At the PBEsol level, BaSr3H4N4 (Imm2) (remark: doubtful) shows a static permittivity of 15.

At the PBEsol level, NdFeSi3 (I4mm) shows a density of 6.000 g/cm³, a mean distance to the nearest neighbour of 2.366 Å, a lattice constant a of 4.038 Å, a lattice constant c of 9.651 Å and a mean distance from the Fe site to its 5 nearest neighbours of 2.233 Å.

At the PBEsol+U level, Cd5S4Se (R3m) shows a volume of 26 Å³ per atom.

At the optPBE-vdW level, Ba4CuZn (P4/mmm) shows an energy of formation of -0.1 eV per atom.

According to LDA, RuAl2 (Fddd) ((100) plane strained biaxially by -1%) has an energy relative to the unstrained cell of 3.671 meV/atom and a mean in-plane stress, positive in tension of -4.366 GPa.

At the PBEsol level, AcAg2BSeS3 (P1) shows a hole mass (harmonic mean over directions) of 0.382 m_e, a shear modulus (Hill average) of 27.16 GPa, a Young's modulus (Hill average) of 72.68 GPa, a highest zone-centre vibration of the computed cell of 647.7 cm⁻¹, an energy of mixing from AcAg2BS4 and AcAg2BSe4 in the I222 structure of 4.019 meV/atom and a Poisson's ratio (Hill average) of 0.338.

According to PBEsol, hexagonal NbB2 ((10-10) plane strained biaxially by +1.6%) has a density of states within about 0.2 eV of the Fermi level of 0.348 states/eV per atom, a mean Fermi velocity of 8.086 10⁵ m/s, an energy relative to the unstrained cell of 8.469 meV/atom and a mean in-plane stress, positive in tension of 10.02 GPa.

According to HSE06, ZrNb2Al (P4/mmm) has a computed band gap of 0.0 eV.

At the HSE06 level, Zr3HfTi2Ge2Si (Amm2) shows a density of states within about 0.4 eV of the Fermi level of 0.446 states/eV per atom and an energy of mixing from Zr3Ti3Ge2Si and Zr3Hf3Ge2Si in the P-62m structure of 9.907 meV/atom.

According to rVV10, TiAs2O6F2 (P-3) (remark: doubtful) has a mean electron mass of 1.92 electron masses.

According to LAK, SrCo2Ge2 (I4/mmm) has a volume of 18 Å³ per atom.

According to GAM, Al6GaP3As4 (R3m) has an energy of formation of 0.0 eV per atom.

At the r2SCAN level, NiIn2 (Fm-3m) shows a resistivity at 300 K of 5 μΩ cm.

At the M05 level, MgCd2Se3 (P-3m1) shows a computed band gap of 1.9 eV.

In the lab, Ga (Cmcm) at ambient pressure shows a volume of 18.68 Å³/atom (257 K, diffraction). According to r2SCAN, Ga (Cmcm) (under 9 GPa pressure) has a volume of 16 Å³ per atom.

According to r2SCAN+SOC, Ag4Au2TaNbS8 (P-4m2) ((001) plane strained biaxially by -2%) has an energy relative to the unstrained cell of 4.308 meV/atom and a mean in-plane stress, positive in tension of -1.327 GPa.